DFT results

| compound | space group | case | functional | remark | result | experimental value |
|---|---|---|---|---|---|---|
| InAg6Al | P4/mmm, No. 123 | - | PET-MAD-S 1.6 (machine-learned potential) | - | E_form -0.02 eV/atom | - |
| Cd3Cu | P4/mmm, No. 123 | - | PET-OMAD-S (machine-learned potential) | - | elastic tensor component C44 19.12 GPa; polycrystalline Poisson's ratio ν (Hill average) 0.352; polycrystalline P-wave velocity 3.394 km/s; polycrystalline shear wave velocity 1.620 km/s; Debye characteristic temperature from elastic data 207.3 K | - |
| RbScC2S5O | P1, No. 1 | - | DFT-HSE06 | - | computed E_gap 2.16 eV | - |
| Cu3AlS4 | I-42m, No. 121 | +2.25% uniaxial strain along [001] | DFT-r2SCAN | without LO-TO splitting | highest-frequency Γ mode without LO–TO splitting 428 cm⁻¹ | - |
| B2PAs | P-4m2, No. 115 | - | DFT-PBEsol | - | E_form -0.22 eV/atom | - |
| BaCa2P2 | P-3m1, No. 164 | +3% uniaxial strain along [11-20] | r2SCANh | - | computed minimum direct band gap 2.365 eV; total energy per atom referenced to zero strain 4.776 meV atom⁻¹; uniaxial normal stress (compression negative) 1.662 GPa | - |
| SrZnO2 | Cmcm | - | DFT-HSE06 | - | average volume per atom 13.8 Å³/atom | SrZnO2 (Pnma): volume 13.90 Å³/atom (diffraction) |
| Ba2AuIn3 | Cm, No. 8 | - | DFT-HSE06 | - | computed E_gap 0.00 eV | - |
| Ba4As2HBr | R-3m | +3% biaxial strain in the (0001) plane | DFT-PBEsol | - | εs 20.3 | - |
| Zn5STe4 | R3m, No. 160 | +1.12% shear strain between [11-20] and [0001] | DFT-PBEsol | - | total energy per atom referenced to zero strain 0.224 meV atom⁻¹; shear stress 0.245 GPa | - |
| HfW4VN6 | P3m1, No. 156 | - | PET-OMat-S (machine-learned potential) | not the ground state | E_form -0.37 eV/atom | - |
| VNi6Bi | P4/mmm, No. 123 | -3% biaxial strain in the (001) plane | DFT-r2SCAN | without LO-TO splitting | highest-frequency Γ mode without LO–TO splitting 295 cm⁻¹ | - |
| MgAg2SnSe4 | P-42m | -1.5% uniaxial strain along [001] | DFT-HSE06 | - | average volume per atom 27.5 Å³/atom | - |
| Ti3Mg2 | R-3m, No. 166 | - | WC | - | average DOS within approximately ±0.2 eV of the Fermi level 1.305 states/eV per atom; spin polarization P close to the Fermi level 0.72 %; max. atomic spin moment ms 0.740 Bohr magnetons | - |
| CaBiS2Br | C2/m, No. 12 | +1% biaxial strain in the (010) plane | RS-DDH+SOC | - | computed E_gap 2.59 eV | - |
| MgHg2WN4 | I-42m, No. 121 | - | DFT-PBEsol | doubtful | εs 30.0 | - |
| Ni5Ag | P4/mmm, No. 123 | - | optB88-vdW | doubtful: it includes the strain energy of another functional's geometry | E_form 0.13 eV/atom | - |
| RbGeH3 | P21/m, No. 11 | - | DFT-HSE06 | - | average volume per atom 19.5 Å³/atom | - |
| CaLa2Ru | R-3m, No. 166 | - | optB88-vdW | - | average DOS within approximately ±0.2 eV of the Fermi level 0.781 states/eV per atom; mean magnitude of the group velocity on the Fermi surface 2.724 10⁵ m/s | - |
| WAu4 | R-3m, No. 166 | - | HISS | - | computed E_gap 0.00 eV | - |
| SiH3Br | Cmc21, No. 36 | at 3 GPa | DFT (LDA) | doubtful: it relaxed to a cell whose proportions differ from the given one's by over 8% | average volume per atom 12.7 Å³/atom | - |
| MgVI3Br | C2/m | - | HSE06+D3(BJ) | doubtful | average electron effective mass 0.50 m_e | - |
| Ti2N | P-3m1, No. 164 | +2.4% shear strain between [11-20] and [1-100] | DFT-r2SCAN | - | nearest-neighbor distance averaged over all atoms 2.068 angstrom; minimum first-shell distance around N 2.068 angstrom; maximum first-shell bond length around nitrogen 2.112 angstrom | - |
| SrCaY2Au4Zn4 | C2/m, No. 12 | +1.2% biaxial strain in the (001) plane | DFT-HSE06 | doubtful: the average over energy may be far from the value at the Fermi level itself, and can even change the other way | average DOS within approximately ±0.4 eV of the Fermi level 0.524 states/eV per atom | - |
| ScAlBi2O6 | Cm | - | DFT (LDA) | doubtful: the cell and its end members may not have kept one structure | mixing energy relative to ScBiO3 and AlBiO3 in the C2/m structure 18.37 meV atom⁻¹ | - |
| Sc2In2YN5 | R-3m, No. 166 | - | DFT-PBEsol | doubtful | average high-frequency dielectric constant 10.34; isotropic average of the lattice thermal conductivity tensor at room temperature 8.524 W/(m K); κL perpendicular to c at room temperature 9.522 W/(m K); lattice thermal conductivity κL along c at room temperature 6.529 W/(m K); isotopically pure lattice thermal conductivity κ_pure at room temperature, averaged over x, y and z 8.529 W/(m K); direction-averaged n(0) 3.216 | - |
| Zr3Ti2Zn | P4/mmm, No. 123 | - | PBEsol+DMFT | - | max. long-lived d moment (PM state) 0.238 Bohr magnetons; maximum equal-time d-shell moment 1.659 Bohr magnetons; QP mass enhancement 1.103 | - |
| ScTaO4 | Pnc2 | - | LAK | doubtful: it includes the strain energy of another functional's geometry | E_form -3.56 eV/atom | - |
| Mn3Si4 | I4/mmm, No. 139 | - | r2SCAN-L | - | average DOS within approximately ±0.2 eV of the Fermi level 0.685 states/eV per atom | - |
| VSn2S2Se4 | P3m1, No. 156 | - | DFT-HSE06 | - | average DOS within approximately ±0.2 eV of the Fermi level 0.272 states/eV per atom; spin polarization P close to the Fermi level 48.13 %; max. atomic spin moment ms 1.856 Bohr magnetons | - |
| IrPtSn4 | P4/mmm, No. 123 | - | DFT (LDA) | - | K0 131 GPa | - |
| AgPtPd2 | P4/mmm | - | EAM (force field) | - | softest optical mode frequency at q = 0 (negative if unstable) 114.6 cm⁻¹ | - |